First-principles data

Formula  Symmetry  Case  Theory  Remark  Result  lab value
RhSi  P21/c  -  r2SCAN+D3  -  atomic volume 13 Å³/atom  volume = 13.04 Å³/atom (diffraction)
calcium magnesium silicide  Pnma, No. 62  -  rVV10  -  E_f -0.4 eV atom⁻¹  -
full-Heusler Co2TiSi  -  -  PBE0  -  cell length a 5.729 Å  a = 5.743 Å
kotoite-type trinickel diborate  -  -  revPBE+D3  D3 may have made this false  static relative permittivity 10  -
caesium nitrate  P31, No. 144  -  optB88-vdW  -  cell length a 10.822 Å; lattice parameter c 7.665 Å  a = 10.95, c = 7.716 Å (II (trigonal), 298 K)
La10OSe14  I41/acd  -  DFT-PBE  -  cell length a 16.005 Å  a = 15.888, c = 21.014 Å (153 K, diffraction)
zircon gadolinium orthovanadate  -  -  optB86b-vdW  in its own antiferromagnetic order  net magnetization 0.0 Bohr magnetons per atom  -
tetragonal bismuth(III) oxychloride  -  -  revPBE+D3  -  E_f -1.4 eV atom⁻¹  formation enthalpy = -366.9 kJ/mol (tetragonal, 298 K)
ruthenium diselenide  Pa-3, No. 205  on the r2SCAN structure  r2SCAN with independent particles and HSE06's gap, where absorption reaches 1 per μm  by direct transitions alone, 0.58 eV above the indirect gap  calculated optical band gap energy 1.84 eV  band gap = 0.76 eV (single crystal, optical absorption)
uranium diboride  P6/mmm, No. 191  -  rVV10  -  cell length a 3.117 Å; lattice parameter c 4.047 Å  a = 3.136, c = 3.988 Å (AlB2 type)
RbCuZrSe3  Cmcm  -  r2SCAN+D4  -  atomic volume 25 Å³/atom  -
B6 Ca10 Ge16 O51  Pba2, No. 32  on the r2SCAN structure  hybrid DFT (HSE06)  -  calculated bandgap 5.0 eV  -